DFT results

According to r2SCAN+rVV10, AgNbS2 (No. 160) has an atomic volume of 18.1 Å³/atom.

At the Ziman's formula (on r2SCAN's electron-phonon coupling, with PBEsol's spin-orbit correction) level, HfSiSe (No. 129) (spin-orbit: if heavy) shows a phonon-limited TCR at 300 K (r2SCAN, including any SOC correction) of 0.395 % per K.

At the DFT-HSE06 level, Cs2Tl2PdSn2Te9 (P4/mbm) shows a theoretical band gap including spin-orbit coupling of 1.24 eV.

According to r2SCAN+rVV10, Li2MgSi4Se2S2 (No. 164) has an atomic volume of 20.1 Å³/atom.

According to DFT-r2SCAN, the (110) surface plane of cubic GeSe (remark: perhaps lowered by a distortion) has a surface energy of 0.20 J/m^2.

According to DFT-r2SCAN, Rb2AuPO4 (No. 9) has a magnetization M of 0.00 Bohr magnetons per atom.

According to r2SCAN, harmonic, TaNiGa (Pnma) has a phonon cutoff frequency from r2SCAN of 305 cm-1, a softest cell-doubling zone-boundary phonon in r2SCAN (imaginary frequencies given as negative) of 56 cm-1, a high-to-low edge ratio of the lowest-lying vibrational band gap at the r2SCAN level (1 if no gap opens) of 1.08, a r2SCAN rms vibrational amplitude of Ni per Cartesian direction at 0 K of 0.0399 Å, an average vibrational frequency of Ni (r2SCAN) of 205 cm-1 and a mean force constant of Ni (r2SCAN) of 158 N/m.

According to DFT-HSE06, Cs2PtIr2Te6 (No. 162) has a theoretical electronic band gap of 1.19 eV.

According to DFT-r2SCAN, the (001) surface plane of Ta2NbRu3 (No. 51) has a surface energy of 2.30 J/m^2.

According to DFT-r2SCAN, TlCu3Sc2S5 (No. 63) has a ΔHf of -1.21 eV atom⁻¹.

At the r2SCAN+rVV10 level, SmOBr (No. 129) shows an atomic volume of 20.5 Å³/atom. As measured, SmOBr (P4/nmm) has a volume of 20.50 Å³/atom (diffraction).

At the DFT-r2SCAN level, the (10-17) surface of ScIr(BO3)2 (R-3) shows a surface energy of 1.55 J/m^2.

At the r2SCAN's bands fitted to HSE06's (with spin-orbit coupling) level, TaCoSi (No. 216) (temperature: 600, bands: hse06, carriers: holes, doping: 19) shows a HSE06 band gap of the underlying bands, including spin–orbit coupling of 1.67 eV.

At the DFT-r2SCAN level, LiVS2 (No. 157) shows a density ρ of 3.19 g/cm³, a decomposition energy ΔEd (compound minus competing phases) of -26 meV/atom and a cohesive energy of 4.41 eV atom⁻¹.

According to DFT-r2SCAN, MgScGaTiO6 (No. 146) has a shear elastic modulus of 90 GPa and a Young's modulus (Y) of 235 GPa.

According to DFT-r2SCAN, CdGa4ON4 (No. 160) (ISPIN = 1) has a density ρ of 6.48 g/cm³ and a cohesive energy of 4.13 eV atom⁻¹.

According to DFT-r2SCAN, Zn2SiO4 (I-42d) has a shear elastic modulus of 47 GPa and a Young's modulus (Y) of 127 GPa.

According to DFT-r2SCAN, CsAgGe2Cl6 (No. 205) has a B0 of 10 GPa.

According to DFT-r2SCAN, PaOsGe (No. 62) has a shear elastic modulus of 50 GPa and a Young's modulus (Y) of 135 GPa.

According to DFT-r2SCAN, Lu3BiIn4Te6Se2 (No. 166) has an atomic volume of 32.4 Å³/atom.

At the DFT-r2SCAN level, V2Mn5Co2Al3 (I4mm) shows a density ρ of 6.12 g/cm³, a decomposition energy ΔEd (compound minus competing phases) of 16 meV/atom, a cohesive energy of 4.17 eV atom⁻¹ and a N(EF) of 0.40 per eV per atom.

According to Boltzmann equation in r2SCAN+rVV10, YIn11N12 (P3m1) has a mean ratio of phonon line width to phonon frequency at 300 K (DFT-BTE, r2SCAN) of 0.32 %.

According to HSE06+D3, SiAsTe (No. 52) has an atomic volume of 25.9 Å³/atom.

According to r2SCANh, NaTaNb2O5F6 (C2/c) has a theoretical smallest direct gap of 5.02 eV, a theoretical band gap including spin-orbit coupling of 4.65 eV, a density ρ of 4.26 g/cm³ and a decomposition energy ΔEd (compound minus competing phases) of 38 meV/atom.